First-principles data

Calculations on HfNbTi2O8 (space group Cmm2) (at 10 GPa) with PBEsol yield a calculated energy gap of 0.00 eV.
Experimentally, unstrained Cs2SnBr3I3 (cubic, Fm-3m) has a band gap of 1.43 eV. Calculations on Cs2SnBr3I3 (space group Fmm2) (+3% shear strain between [001] and [010]) with PBEsol yield a calculated minimum direct band gap of 0.267 eV.
Calculations on wurtzite aluminum monophosphide with r2SCAN yield a volume per atom of 20.6 Å³ per atom.
Calculations on rhombohedral In2Al3P2As3 (space group R3m) with r2SCAN+D4 yield a volume per atom of 23.8 Å³ per atom.
Calculations on InGaSSe (space group R3m) (+1.6% biaxial strain in the (0001) plane, other dimensions held) with MACE-MPA-0+D3(BJ) (machine-learned potential) yield an elastic strain energy of 4.530 meV/atom and an average in-plane stress (σ_xx + σ_yy)/2 (tensile > 0) of 1.675 GPa.
Measurements on CoPt (P4/mmm) find a volume of 13.34 Å³/atom (diffraction). With MEAM (force field), we obtain for L10 CoPt (space group P4/mmm) a volume per atom of 13.5 Å³ per atom.
When unstrained Pb2SiSe4 (P21/c) is measured, the volume is 27.97 Å³/atom (diffraction). With GFN1-xTB (tight binding), we obtain for monoclinic Pb2SiSe4 (space group P2_1/c) (+1% uniaxial strain along [001]) a volume per atom of 25.4 Å³ per atom.
With optB88-vdW, we obtain for cubic potassium arsenide (KAs2) (space group Fd-3m) (remark: doubtful) a density of electronic states g(E) within roughly 0.2 eV on either side of the Fermi level of 0.738 states/eV per atom.
Calculations on V2S5 (space group I4/mmm) with PBE yield a formation energy from the elements of -0.34 eV/atom.
With mBJ, we obtain for rhombohedral magnesium zinc oxide (Mg4Zn3O7) (space group R3m) an average electron effective mass of 0.46 m_0.
Calculations on orthorhombic Na2PbO2 (sodium plumbite) (space group P2_12_12_1) with SevenNet-l3i5+D3(BJ) (machine-learned potential) yield a wavenumber of the lowest-lying optical phonon at the Brillouin zone centre (negative if imaginary) of 37.97 cm^-1.
Calculations on wurtzite gallium monoarsenide (space group P6_3mc) (+1.2% uniaxial strain along [11-20]) with PBE yield an elastic strain energy of 1.081 meV/atom and a uniaxial stress (+ tensile, − compressive) of 1.212 GPa.
Calculations on tetragonal yttrium indium nitride (YIn4N5) (space group I4/m) (-0.75% biaxial strain in the (001) plane) with PBEsol yield an average electron effective mass of 0.12 m_0.
Calculations on orthorhombic Mg6SeTe5 (space group Cmmm) with PBEsol (remark: without LO-TO splitting) yield a top zone-centre optical mode of 220 cm^-1.
Calculations on D03 Cu3Al with PET-OMat-S (machine-learned potential) yield a volume per atom of 12.4 Å³ per atom.
Calculations on orthorhombic zinc germanium dinitride (+4.5% biaxial strain in the (001) plane) with PBEsol yield a directional harmonic mean hole mass ⟨1/m_h*⟩⁻¹ of 0.358 m_0, an elastic strain energy of 50.09 meV/atom and an average in-plane stress (σ_xx + σ_yy)/2 (tensile > 0) of 14.86 GPa.
With PBE, we obtain for trigonal TiC (titanium(IV) carbide) (space group P3m1) (remark: without LO-TO splitting) a top zone-centre optical mode of 1002 cm^-1.
With PBE, we obtain for GdScTe2 (space group R-3m) (-0.8% uniaxial strain along [1-100]) a net spin moment of 1.68 μB per atom.
With PET-OMAD-S (machine-learned potential), we obtain for hexagonal ordered Ge0.75Si0.25 (space group P-6m2) (-3% uniaxial strain along [0001]) an elastic strain energy of 8.515 meV/atom and a uniaxial stress (+ tensile, − compressive) of -4.209 GPa.
With PBE+D3(BJ), we obtain for monoclinic TaMo3S6Se2 (space group Pm) (-1% biaxial strain in the (001) plane) a largest S–ligand distance in the first coordination shell of 2.427 Å and an out-of-plane strain normal to (001) of 0.366 %.
Calculations on rhombohedral magnesium lead selenide (MgPbSe2) (space group R3m) with LDA yield a volume per atom of 30.4 Å³ per atom.
With MACE-MPA-0 (machine-learned potential), we obtain for trigonal Ba4AlGa3Si4H4 (space group P3m1) a volume per atom of 20.9 Å³ per atom.
Calculations on tetragonal intermetallic ScHfCo2 (space group P4/mmm) (P4/mmm order with 33% unlike pairs) with PBE yield a density of 9.050 g/cc and a ⟨d_NN⟩ of 2.711 Å.
Measurements on ScNbO4 (monoclinic wolframite-type, P2/c) find a band gap of 4.8 eV (powder, UV-vis diffuse reflectance). Calculations on tetragonal ScNbO4 (scandium orthoniobate) (space group P-4m2) with B3LYP yield a calculated energy gap of 3.56 eV.